{"formula": "molybdenum digermanide", "sg": "P6_222", "xc": "LAK", "remark": "doubtful: it includes the strain energy of another functional's geometry", "formation energy from the elements [eV atom⁻¹]": 0.01}
{"formula": "LaCr2P2", "sg": "I4/mmm", "case": "(101) surface plane, 7.1 Å film", "xc": "r2SCAN", "remark": "doubtful", "work function φ [eV]": 4.11}
{"formula": "U4N4ICl3", "sg": "I4mm", "xc": "PBEsol", "formation energy from the elements [eV atom⁻¹]": -1.57}
{"formula": "Sr2AuAg3Al4", "sg": "C222", "case": "In_Al (site 2 of 3), 1 in 12", "xc": "r2SCAN", "electronic DOS in a window of about ±0.4 eV centered on the Fermi energy [states/eV per atom]": 0.448}
{"formula": "V2MoO6", "sg": "P4_2/mnm", "case": "(101) surface plane, 8.1 Å film", "xc": "PBEsol", "ionization potential (IP) [eV]": 5.55}
{"formula": "SrZnBiH", "sg": "P3m1", "xc": "r2SCAN", "formation energy from the elements [eV atom⁻¹]": -0.62}
{"formula": "In8SeS7", "sg": "Pm", "case": "Br_S (site 1 of 7), 1 in 14", "xc": "AM05", "remark": "doubtful: it includes the strain energy of another functional's geometry", "substitution energy E_sub [eV]": 0.55}
{"formula": "CsCoF3", "sg": "P6_3/mmc", "case": "(11-20) surface plane, 12.5 Å film", "xc": "PBEsol", "work function φ [eV]": 4.11}
{"formula": "PtAu3", "sg": "R-3m", "xc": "PET-OMat-S (machine-learned potential)", "cell volume per atom [Å³ per atom]": 17.2}
{"formula": "Pd3AgTe", "sg": "P2_1/m", "case": "(010) surface plane, 7.1 Å film", "xc": "HISS", "work function φ [eV]": 4.95}
{"formula": "reidite (ZrSiO4)", "sg": "I41/a", "case": "Co substituting for Si, 1 in 4", "xc": "WC", "total spin moment m_s of the cell [Bohr magnetons]": 4.968, "highest spin moment of any atom [Bohr magnetons]": 3.010}
{"formula": "BaSrNH", "sg": "Cm", "xc": "MACE-MPA-0 (machine-learned potential)", "formation energy from the elements [eV atom⁻¹]": -0.56}
{"formula": "FeCo5Ni2", "sg": "I4/mmm", "case": "(100) surface plane, 3.5 Å film", "xc": "EAM (force field)", "surface energy [J/m^2]": 2.02}
{"formula": "HfZrTiS6", "case": "Cl substituting for S (next to 2 Hf and 1 Zr) in a sheet, 5.56% Cl", "xc": "HSEsol", "total spin moment m_s of the cell [Bohr magnetons]": 1, "highest spin moment of any atom [Bohr magnetons]": 0.333}
{"formula": "Mg3Y3Ir2Au", "sg": "P-62m", "xc": "PBEsol", "cell volume per atom [Å³ per atom]": 20.6}
{"formula": "YRu2Ga2B", "sg": "P4/mmm", "case": "Ir_Ru, 1 in 8", "xc": "r2SCAN", "electronic DOS in a window of about ±0.4 eV centered on the Fermi energy [states/eV per atom]": 0.320}
{"formula": "AuAlS2", "sg": "P2/c", "case": "(110) surface plane, 9.4 Å film", "xc": "LDA", "ionization potential (IP) [eV]": 5.85}
{"formula": "spinel Sc2ZnO4", "xc": "r2SCAN+D3(BJ)", "mean high-frequency relative permittivity": 4.149, "directionally averaged long-wavelength refractive index": 2.037, "double refraction (n_e − n_o)": 0.000}
{"formula": "Be2Hf", "sg": "P6/mmm", "case": "(11-20) surface plane, 5.7 Å film", "xc": "PBEsol", "electronic DOS in a window of about ±0.2 eV centered on the Fermi energy [states/eV per atom]": 0.901}
{"formula": "Y2Cr2CSi2", "sg": "C2/m", "xc": "optPBE-vdW", "remark": "doubtful: it includes the strain energy of another functional's geometry", "formation energy from the elements [eV atom⁻¹]": -0.59}
{"formula": "NbPtS2Se2", "sg": "Pm", "case": "isolated sheet, 2 layers", "xc": "r2SCAN+D3(BJ)", "remark": "doubtful", "work function φ [eV]": 5.16}
{"formula": "Ti3Pd3Ge2Si", "case": "(10-10) slab, about 11 Å thick (on the ordered crystal's own axes), with Ta for the outermost Ge", "xc": "PBEsol", "average nearest-neighbour interatomic distance [Å]": 2.528, "thickness between the outermost atoms [Å]": 9.997, "first-neighbor distance from a substitutional site to the film's host atoms [Å]": 2.528}
{"formula": "YbH2O2Cl", "sg": "P21/m", "case": "S substituting for Cl, 1 in 4", "xc": "r2SCAN", "remark": "doubtful", "substitution energy E_sub [eV]": 1.86}
{"formula": "WPt4", "sg": "I4/m", "case": "(110) surface plane, 8.8 Å film", "xc": "EAM (force field)", "surface energy [J/m^2]": 2.26}
{"formula": "Ga3AlN4", "sg": "Cm", "case": "(010) surface plane, 7.9 Å film", "xc": "PBE0@PBE", "calculated direct band gap [eV]": 3.905, "experiment": "Ga3AlN4 (alloy, P63mc): band gap = 3.95 eV (film, 106 nm, 300 K, spectroscopic ellipsometry)"}
{"formula": "LaYAsSb", "sg": "R3m", "xc": "r2SCAN", "a-axis length [Å]": 4.374, "lattice parameter c [Å]": 21.56}
{"formula": "Sr2AgPdNi8", "sg": "P-6m2", "xc": "rSCAN", "remark": "doubtful", "magnetization M [μB/atom]": 0.37}
{"formula": "B2PN", "sg": "Amm2", "xc": "r2SCAN+rVV10", "calculated density [g/cm³]": 2.233, "average nearest-neighbour interatomic distance [Å]": 1.556, "mean interatomic distance between nitrogen and its 3 nearest neighbouring atoms [Å]": 1.517, "mean interatomic distance between phosphorus and its 3 nearest neighbouring atoms [Å]": 1.806}
{"formula": "Ca3Ag2Zn", "sg": "Cmmm", "xc": "PET-OMat-S (machine-learned potential)", "G_H [GPa]": 16.93, "E_VRH [GPa]": 43.56, "VRH Poisson's ratio": 0.286, "polycrystalline longitudinal elastic wave velocity v_l [km/s]": 3.612, "speed of sound (shear waves, polycrystal) [km/s]": 1.977, "Debye temperature (elastic) [K]": 222.6}
{"formula": "CoPt2", "sg": "Cmcm", "xc": "r2SCAN-L", "remark": "doubtful: it includes the strain energy of another functional's geometry", "formation energy from the elements [eV atom⁻¹]": -0.04}
{"formula": "Y6In2O", "sg": "Fm-3m", "case": "neutral O interstitial, 36-atom cell", "xc": "HSE06", "electronic DOS in a window of about ±0.4 eV centered on the Fermi energy [states/eV per atom]": 0.709}
{"formula": "CaRhP", "sg": "I4_1md", "case": "(110) surface plane, 10.2 Å film", "xc": "LDA", "work function φ [eV]": 3.66}